Calculated properties

AlSnTe₃ (P3̄1m) | HSE06 | computed bandgap 1.03 eV
magnesium selenide (P4₂/mnm), at 1.5 GPa | HSE06 | computed bandgap 3.74 eV [experiment: MgSe (zincblende, F-43m) at ambient pressure: band gap = 4.0 eV]
Cu₃YAl₂O₆ (C2/m) | HSE06 | computed bandgap 3.42 eV
La₂Co₂RhNi (C2/m) | PBEsol+SOC | computed bandgap 0.00 eV
ordered Sn₀.₅Ge₀.₅O₂ (P2/c) | DD-PBE0 | computed bandgap 4.15 eV
MgHgSn₂As₃P (P1), +2.25% biaxial strain parallel to (001) | HSE06 | computed bandgap 0.48 eV
wurtzite ZnSe (P63mc) | DSH | computed bandgap 2.93 eV [experiment: band gap = 2.8 eV (wurtzite)]
CdY₃N (Pm3̄m) | HSEsol | computed bandgap 0.00 eV
Mg4Bi2AsPO12 (Amm2), at 3 GPa | SOGGA | computed bandgap 3.57 eV
scandium niobate (C2/m) | DSH | computed bandgap 6.22 eV [experiment: ScNbO4 (P2/c): optical gap = 4.8 eV (from a fit with excitons, not a Tauc plot, at room temperature, by diffuse reflectance, on a powder)]
Ba2Ta2O7 (C2/m) | HSE06 | computed bandgap 5.82 eV
Hf₃VAl₂C₂ (P3m1) | optB88-vdW | computed bandgap 0.00 eV